{"formula": "alpha-boron", "xc": "HSE06 hybrid DFT", "calculated maximum bandgap in the neighbourhood of the Fermi energy [eV]": 2.041, "calculated E_LUMO − E_HOMO [eV]": 2.041, "lab value": "B (phase not stated): band gap = 1.55 eV (298 K)"}
{"formula": "orthorhombic perovskite PZO", "sg": "Pbam", "case": "Hf_Zr center, 1 in 8", "xc": "DFT-LDA", "calculated maximum bandgap in the neighbourhood of the Fermi energy [eV]": 2.784, "calculated E_LUMO − E_HOMO [eV]": 2.784}
{"formula": "magnesium sesquicarbide", "sg": "Pnnm", "case": "Pb_Mg center, 1 in 16", "xc": "r2SCAN0", "calculated maximum bandgap in the neighbourhood of the Fermi energy [eV]": 2.942, "calculated E_LUMO − E_HOMO [eV]": 2.942}
{"formula": "Mg₂CrCo₃S₈", "sg": "R-3m", "xc": "r2SCAN+rVV10", "remark": "not the ground state", "calculated maximum bandgap in the neighbourhood of the Fermi energy [eV]": 1.025, "calculated E_LUMO − E_HOMO [eV]": 1.025}
{"formula": "Sc₃InAl₂N₆", "sg": "Pm", "xc": "GW (G0W0 from r2SCAN)", "calculated maximum bandgap in the neighbourhood of the Fermi energy [eV]": 2.492, "calculated E_LUMO − E_HOMO [eV]": 2.492}
{"formula": "Mg₄TiSiO₈", "sg": "C2/m", "xc": "DD-PBE0", "calculated maximum bandgap in the neighbourhood of the Fermi energy [eV]": 5.729, "calculated E_LUMO − E_HOMO [eV]": 5.729}
{"formula": "GaSH", "sg": "P1", "xc": "r2SCAN+D3(BJ)", "calculated maximum bandgap in the neighbourhood of the Fermi energy [eV]": 2.636, "calculated E_LUMO − E_HOMO [eV]": 2.636}
{"formula": "ScIn₂AlN₄", "sg": "Amm2", "xc": "HISS", "calculated maximum bandgap in the neighbourhood of the Fermi energy [eV]": 3.168, "calculated E_LUMO − E_HOMO [eV]": 3.168}
{"formula": "K₂SrSnBr₆", "sg": "R3", "case": "V_Br× center (site 1 of 2), 30-atom cell", "xc": "HSE06 hybrid DFT", "calculated maximum bandgap in the neighbourhood of the Fermi energy [eV]": 2.259, "calculated E_LUMO − E_HOMO [eV]": 1.540, "total spin moment per cell [μB]": 1, "highest spin magnetic moment among all atomic sites [μB]": 0.384}
{"formula": "CsO3Cl", "sg": "R3m", "case": "Se substituting for Cl, 1 in 7", "xc": "HSE06@PBE", "calculated maximum bandgap in the neighbourhood of the Fermi energy [eV]": 4.735, "calculated E_LUMO − E_HOMO [eV]": 1.994, "total spin moment per cell [μB]": 1, "highest spin magnetic moment among all atomic sites [μB]": 0.141}
{"formula": "CdZnIn₄O₈", "sg": "C2/m", "case": "Znᵢ× center, 28-atom cell", "xc": "HSE06 hybrid DFT", "calculated maximum bandgap in the neighbourhood of the Fermi energy [eV]": 0.976, "calculated E_LUMO − E_HOMO [eV]": 0.000}
{"formula": "CdI2-type SiS2", "sg": "P-3m1", "xc": "M11", "calculated maximum bandgap in the neighbourhood of the Fermi energy [eV]": 6.608, "calculated E_LUMO − E_HOMO [eV]": 6.608}
{"formula": "K₂FeGeTe₄", "sg": "I-42m", "case": "Ag_Fe center, 1 in 4", "xc": "HSE06 hybrid DFT", "remark": "doubtful", "calculated maximum bandgap in the neighbourhood of the Fermi energy [eV]": 0.889, "calculated E_LUMO − E_HOMO [eV]": 0.889}
{"formula": "monoclinic yttria", "sg": "C2/m", "xc": "r2SCAN meta-GGA", "calculated maximum bandgap in the neighbourhood of the Fermi energy [eV]": 4.587, "calculated E_LUMO − E_HOMO [eV]": 4.587, "lab value": "Y2O3 (Ia-3): band gap = 5.6 eV (approximate)"}
{"formula": "MgBeCd2Te4", "sg": "Cm", "case": "neutral Te vacancy (site 1 of 4), 48-atom cell", "xc": "DFT-LDA", "calculated maximum bandgap in the neighbourhood of the Fermi energy [eV]": 1.243, "calculated E_LUMO − E_HOMO [eV]": 1.243}
{"formula": "GaAl₃Sb₄", "sg": "Cc", "case": "Mg_Al center (site 1 of 3), 1 in 12", "xc": "r2SCAN+SOC", "calculated maximum bandgap in the neighbourhood of the Fermi energy [eV]": 1.036, "calculated E_LUMO − E_HOMO [eV]": 0.000}
{"formula": "Mg₂Cd₂ZnTe₅", "sg": "I-4m2", "case": "In_Cd center, 25% In", "xc": "DFT-LDA", "calculated maximum bandgap in the neighbourhood of the Fermi energy [eV]": 0.827, "calculated E_LUMO − E_HOMO [eV]": 0.000}
{"formula": "InAl7PAs7", "sg": "Cm", "xc": "HSE06 hybrid DFT", "calculated maximum bandgap in the neighbourhood of the Fermi energy [eV]": 2.019, "calculated E_LUMO − E_HOMO [eV]": 2.019}
{"formula": "Ga₆AlP₅As₂", "sg": "Cm", "case": "V_As× center (site 2 of 2), 42-atom cell", "xc": "PBEsol+D3(BJ)", "calculated maximum bandgap in the neighbourhood of the Fermi energy [eV]": 0.794, "calculated E_LUMO − E_HOMO [eV]": 0.000}
{"formula": "strontium orthovanadate", "sg": "R-3m", "xc": "N12-SX", "calculated maximum bandgap in the neighbourhood of the Fermi energy [eV]": 5.438, "calculated E_LUMO − E_HOMO [eV]": 5.438, "lab value": "optical gap = 3.75 eV (powder, diffuse reflectance edge)"}
{"formula": "cubic lithium sulphide", "case": "Cd_Li center, 1 in 32", "xc": "HSE06@PBE", "calculated maximum bandgap in the neighbourhood of the Fermi energy [eV]": 3.261, "calculated E_LUMO − E_HOMO [eV]": 0.776, "total spin moment per cell [μB]": 1, "highest spin magnetic moment among all atomic sites [μB]": 0.160}
{"formula": "monocalcium aluminate", "sg": "P2₁/m", "case": "Hf_Al center (site 2 of 2), 1 in 8", "xc": "DD-PBE0", "calculated maximum bandgap in the neighbourhood of the Fermi energy [eV]": 5.633, "calculated E_LUMO − E_HOMO [eV]": 2.033, "total spin moment per cell [μB]": 1, "highest spin magnetic moment among all atomic sites [μB]": 0.112}
{"formula": "kyanite (Al₂SiO₅)", "xc": "optB88-vdW", "calculated maximum bandgap in the neighbourhood of the Fermi energy [eV]": 5.927, "calculated E_LUMO − E_HOMO [eV]": 5.927, "lab value": "band gap = 9.4 eV (kyanite, 300 K, normal-incidence specular reflectance)"}
{"formula": "shcherbinaite (vanadium(V) oxide)", "xc": "N12", "calculated maximum bandgap in the neighbourhood of the Fermi energy [eV]": 1.739, "calculated E_LUMO − E_HOMO [eV]": 1.739, "lab value": "band gap = 2.34 eV"}
{"formula": "Cd₃Zn₂S₃Te₂", "sg": "I-4m2", "case": "V_Cd× center (next to 4 S), 30-atom cell", "xc": "HSE06 hybrid DFT", "calculated maximum bandgap in the neighbourhood of the Fermi energy [eV]": 1.821, "calculated E_LUMO − E_HOMO [eV]": 0.000}
{"formula": "Ga₇P₆As", "sg": "Cm", "xc": "HSE06 hybrid DFT", "calculated maximum bandgap in the neighbourhood of the Fermi energy [eV]": 2.186, "calculated E_LUMO − E_HOMO [eV]": 2.186}
{"formula": "Ga₇P₃As₄", "sg": "R3", "case": "Te_As center (site 2 of 2), 1 in 8", "xc": "r2SCAN meta-GGA", "calculated maximum bandgap in the neighbourhood of the Fermi energy [eV]": 1.353, "calculated E_LUMO − E_HOMO [eV]": 0.000}
{"formula": "Ga3Al2N2P3", "sg": "I-4m2", "case": "neutral N-on-P antisite (next to 4 Ga), 50-atom cell", "xc": "r2SCAN meta-GGA", "calculated maximum bandgap in the neighbourhood of the Fermi energy [eV]": 0.433, "calculated E_LUMO − E_HOMO [eV]": 0.433}
{"formula": "In₃GaP₄", "sg": "P-4m2", "case": "Ge_Ga center, 1 in 4", "xc": "r2SCAN meta-GGA", "calculated maximum bandgap in the neighbourhood of the Fermi energy [eV]": 0.744, "calculated E_LUMO − E_HOMO [eV]": 0.000, "lab value": "In0.75Ga0.25P (P63mc): band gap = 1.6 eV (nanostructure, 10 K, photoluminescence assigned to band-to-band emission)"}
{"formula": "zinc silicate-V", "case": "Mg_Zn center (site 3 of 3), 1 in 8", "xc": "RS-DDH+SOC", "calculated maximum bandgap in the neighbourhood of the Fermi energy [eV]": 5.468, "calculated E_LUMO − E_HOMO [eV]": 5.468, "lab value": "undoped Zn2SiO4 (willemite, R-3): band gap = 5.4 eV"}
{"formula": "Sr₄SbBr₅", "sg": "C2/m", "case": "V_Sr× center (next to 4 Br and 2 Sb), 30-atom cell", "xc": "HSE06 hybrid DFT", "calculated maximum bandgap in the neighbourhood of the Fermi energy [eV]": 1.412, "calculated E_LUMO − E_HOMO [eV]": 1.412}
{"formula": "In₃Ga₄AsSb₆", "sg": "P1", "xc": "HISS+SOC", "calculated maximum bandgap in the neighbourhood of the Fermi energy [eV]": 0.400, "calculated E_LUMO − E_HOMO [eV]": 0.400}